DD-RSH-CAM run on GaPO4 in P6222 finished: computed lowest direct band-gap energy E_dir = 9.776 eV; vs expt.: GaPO4 (P3121): band gap = 7.1 eV
HSE06+D3 run on CS14 in R-3m, pressure: 2 GPa finished: computed lowest direct band-gap energy E_dir = 3.495 eV, directional harmonic mean hole mass ⟨1/mh*⟩⁻¹ = 2.204 m₀
LDA run on SnClF3 in Cmcm, at 4 GPa finished: computed lowest direct band-gap energy E_dir = 1.824 eV
rVV10 run on C14H10N4O4 in P-1, -2.4% [100] uniaxial strain finished: computed lowest direct band-gap energy E_dir = 2.413 eV
GW (G0W0 from PBE) run on scheelite-type CaMoO4 in I41/a, +6.75% [110]/[001] shear strain finished: computed lowest direct band-gap energy E_dir = 5.581 eV; vs expt.: unstrained CaMoO4 (tetragonal scheelite, I41/a): band gap = 4.5 eV (single crystal, optical absorption)
HSE06 run on LaAlP2O6 in R-3m, at 10 GPa finished: computed lowest direct band-gap energy E_dir = 4.411 eV
HSE06 run on La2Se2HF in P-6m2 finished: computed lowest direct band-gap energy E_dir = 2.927 eV, directional harmonic mean hole mass ⟨1/mh*⟩⁻¹ = 0.903 m₀, G_VRH = 48.74 GPa, isotropic Young's modulus in the Voigt–Reuss–Hill (VRH) scheme = 121.5 GPa, C11 = 158.8 GPa, C12 = 62.19 GPa
BLYP+D3(BJ) run on C8H8N2O2 in C2/c, pressure: 3 GPa finished: computed lowest direct band-gap energy E_dir = 2.584 eV
HSE06 run on Na3PSe4 in Pmn21 finished: computed lowest direct band-gap energy E_dir = 2.954 eV
r2SCAN+D3(BJ) run on Rb2KCu3Bi2 in R-3m, in the Rb2KCu3Sb2 lattice finished: computed lowest direct band-gap energy E_dir = 1.451 eV
DD-r2SCANH+SOC run on C3H9In in P42/n, pressure: 3 GPa finished: computed lowest direct band-gap energy E_dir = 6.069 eV
SCAN run on Ag2CaSiS4 in Pmn21, +3% biaxial strain in the (001) plane finished: computed lowest direct band-gap energy E_dir = 2.442 eV
HSE06 run on chalcopyrite CuAlS2, -1% (001) biaxial strain finished: computed lowest direct band-gap energy E_dir = 3.257 eV, directional harmonic mean hole mass ⟨1/mh*⟩⁻¹ = 0.781 m₀, E_strain = 1.664 meV per atom, average in-plane stress (σxx + σyy)/2 (tensile > 0) = -1.482 GPa; vs expt.: unstrained CuAlS2 (I-42d): hole mass = 1.1 m_e (single crystal, heavy holes, topmost valence band V1, from exciton translation mass 1.0-1.3, exciton reflectivity analysis); unstrained CuAlS2 (chalcopyrite, I-42d): band gap = 3.49 eV (direct)
r2SCAN0 run on rock-salt BaS in Fm-3m, +1.6% (111) biaxial strain finished: computed lowest direct band-gap energy E_dir = 4.107 eV; vs expt.: unstrained BaS (NaCl type, Fm-3m): smallest direct gap = 3.94 eV (single crystal, 2 K, direct gap at X point)
HSE06 run on Tl2Al2Se3S in Pm finished: computed lowest direct band-gap energy E_dir = 3.242 eV, optical transition energy (median) = 5.794 eV
rev-vdW-DF2 run on WMo3Se3Te5 in P3m1 finished: computed lowest direct band-gap energy E_dir = 0.828 eV